Computed values

NiPtFe in No. 156; r²SCAN; density of states N(E) averaged over approximately E_F ± 0.2 eV: 0.757 states/eV per atom; ⟨v_F⟩: 4.491 10⁵ m/s; spin polarization ratio near the Fermi energy: -58.53 %; maximum local spin moment: 3.053 μ_B
ordered Ba0.5Ca0.5TiO3 in No. 225; MACE-MPA-0+D3(BJ) (machine-learned potential); polycrystalline longitudinal elastic wave velocity v_l: 8.185 km s⁻¹; speed of sound (shear waves, polycrystal): 4.731 km s⁻¹; Debye temperature from elastic wave velocities: 678.5 K
Hg3Cd3S4Se2 in No. 156; Stillinger-Weber (force field); elastic stiffness constant C44: 26.18 GPa
hcp elemental tantalum in No. 194; EAM (force field) (remark: doubtful: it relaxed to a cell whose proportions differ from the given one's by over 8%; without LO-TO splitting); top zone-centre optical mode: 127 1/cm
LuRbSe2 in No. 166, uniaxial strain ε = -1.5% along [0001]; GGA-PBE; a: 4.179 Å; c-axis lattice parameter: 23.57 Å; density ρ: 5.845 g cm⁻³; average nearest-neighbor distance ⟨d_NN⟩: 2.990 Å; minimum first-shell distance around Lu: 2.848 Å; maximum distance from Lu to its first-shell neighbors: 2.848 Å [measured: unstrained LuRbSe2 (R-3m): a = 4.129, c = 23.614 Å (153 K, X-ray diffraction)]
PtCo3SiS2 in R-3m, at 10 GPa; GGA-PBEsol; density of states N(E) averaged over approximately E_F ± 0.2 eV: 0.890 states/eV per atom; spin polarization ratio near the Fermi energy: 9.34 %; maximum local spin moment: 0.520 μ_B
SiC in P3m1, +1.5% biaxial strain in the (0001) plane; GGA-PBE; mean atomic volume: 10.8 Å^3/atom [measured: unstrained SiC (R3m): volume = 10.36 Å³/atom (diffraction)]
1T-hafnium(IV) sulfide, +2% [11-20] uniaxial strain, lateral dimensions fixed; GW (G₀W₀@PBE); calculated minimum vertical band gap: 2.878 eV